Crystal & Symmetry & Case & Theory & Remark & Result & lab value \\
\hline
Ag (silver) & - & substitutional Gd atom (Gd_Ag), 1 in 27 & PBEsol & doubtful & density of states within about 0.4 eV of the Fermi level 0.373 states/eV per atom; spin polarisation near the Fermi level -22.37 % & - \\
Ti5Ru4Cu intermetallic & P4/m & neutral vacant Ti site (Va_Ti) (next to 8 Ru), 30-atom cell & r²SCAN & - & density of states within about 0.4 eV of the Fermi level 0.570 states/eV per atom & - \\
YbAl2 (ytterbium dialuminide) & Fd-3m & Cd substituting for Al (Cd_Al), 1 in 16 & BEEF-vdW & - & density of states within about 0.4 eV of the Fermi level 0.469 states/eV per atom & - \\
V2MoCo intermetallic & Fm-3m & neutral vanadium on the Co site, 32-atom cell & r²SCAN & - & density of states within about 0.4 eV of the Fermi level 0.768 states/eV per atom; spin polarisation near the Fermi level 28.92 %; net spin moment of the cell 5.289 μB; largest spin moment on one atom 1.572 μB & - \\
calcium iridium oxide (Ca2Ir2O7) & I4_1/amd & - & PBEsol & - & density of states within about 0.4 eV of the Fermi level 0.649 states/eV per atom & - \\
TiMo8 intermetallic & I4/mmm & neutral H at an interstitial site (H_i), 27-atom cell & rev-vdW-DF2 & - & density of states within about 0.4 eV of the Fermi level 0.578 states/eV per atom & - \\
ScHf3Al8 & P3m1 & neutral N interstitial, 36-atom cell & HSE06 & - & density of states within about 0.4 eV of the Fermi level 0.277 states/eV per atom & - \\
ZrRu17 intermetallic & C2/m & close pair & HSE06 & - & density of states within about 0.4 eV of the Fermi level 0.672 states/eV per atom & - \\
4H-BaCrO3 & P63/mmc & neutral Ba vacancy (site 1 of 2), 40-atom cell & PBEsol & not the ground state & density of states within about 0.4 eV of the Fermi level 0.444 states/eV per atom; spin polarisation near the Fermi level 81.26 %; net spin moment of the cell 13.99 μB; largest spin moment on one atom 1.614 μB & - \\
zirconium copper gallium germanide (ZrCuGaGe) & P4/nmm & Zn substituting for Cu (Zn_Cu), 1 in 8 & HSE06 & - & density of states within about 0.4 eV of the Fermi level 0.389 states/eV per atom & - \\
L12 AgPt3 & Pm-3m & Y substituting for Ag (Y_Ag), 12.5% Y & PBEsol & - & density of states within about 0.4 eV of the Fermi level 0.884 states/eV per atom & - \\
D019 Fe3Ge & P63/mmc & - & AM05 & - & density of states within about 0.4 eV of the Fermi level 0.885 states/eV per atom; spin polarisation near the Fermi level -27.30 %; largest spin moment on one atom 2.076 μB & ordered moment 2 μB (hexagonal kagome, Mn3Sn type, for Fe) \\
zirconium copper telluride (Zr6CuTe2) & P31m & Se substituting for Te (Se_Te), 1 in 12 & SG4 & - & density of states within about 0.4 eV of the Fermi level 0.715 states/eV per atom & - \\
La7In & Fm-3m & Pb substituting for In, 1 in 4 & r²SCAN & - & density of states within about 0.4 eV of the Fermi level 1.398 states/eV per atom & - \\
MgY6Ru5 intermetallic & C2/m & - & HSE06 & - & density of states within about 0.4 eV of the Fermi level 0.449 states/eV per atom & - \\
CaScMg4Cu4 intermetallic & P-1 & - & AM05 & - & density of states within about 0.4 eV of the Fermi level 0.558 states/eV per atom & - \\
Mg3La3PdAu2 intermetallic & P31m & Y substituting for La (Y_La), 1 in 9 & r2SCAN+SOC & - & density of states within about 0.4 eV of the Fermi level 0.770 states/eV per atom & - \\
barium hafnium molybdenum oxide (Ba3Hf2MoO9) & P-3m1 & neutral vacant Ba site (Va_Ba) (site 2 of 2), 30-atom cell & SCAN+rVV10 & - & density of states within about 0.4 eV of the Fermi level 0.211 states/eV per atom; spin polarisation near the Fermi level 77.43 %; net spin moment of the cell 1.997 μB; largest spin moment on one atom 1.237 μB & - \\
HfTe2 (hafnium ditelluride) & P-3m1 & under -2.4% of biaxial strain in the (0001) plane & r2SCAN+rVV10 & doubtful & density of states within about 0.4 eV of the Fermi level 0.234 states/eV per atom & - \\
iridium zinc silicide (Ir4Zn3Si) & I4/mmm & neutral Ir on the Zn site (Ir_Zn) (14-fold site), 32-atom cell & HSE06 & - & density of states within about 0.4 eV of the Fermi level 0.198 states/eV per atom & - \\
FeRhNi2 intermetallic & P4/mmm & neutral Ni on the Fe site (Ni_Fe), 32-atom cell & r2SCAN+rVV10 & - & density of states within about 0.4 eV of the Fermi level 0.709 states/eV per atom; spin polarisation near the Fermi level -41.94 %; net spin moment of the cell 42.02 μB; largest spin moment on one atom 3.285 μB & - \\
HfCrAl6 intermetallic & P4/mmm & Ni substituting for Cr (Ni_Cr), 1 in 4 & r²SCAN & - & density of states within about 0.4 eV of the Fermi level 0.300 states/eV per atom; spin polarisation near the Fermi level -22.01 %; net spin moment of the cell 6.464 μB; largest spin moment on one atom 2.869 μB & - \\
TiCoNi2Al4 intermetallic & P4/mmm & Nb substituting for Ti (Nb_Ti), 1 in 4 & optB88-vdW & - & density of states within about 0.4 eV of the Fermi level 0.569 states/eV per atom & - \\
CrPt2 intermetallic & Fmmm & neutral B at an interstitial site (B_i), 36-atom cell & PBEsol & doubtful: it relaxed to a cell whose proportions differ from the given one's by over 8% & density of states within about 0.4 eV of the Fermi level 0.732 states/eV per atom; net spin moment of the cell 0.048 μB; largest spin moment on one atom 2.062 μB & - \\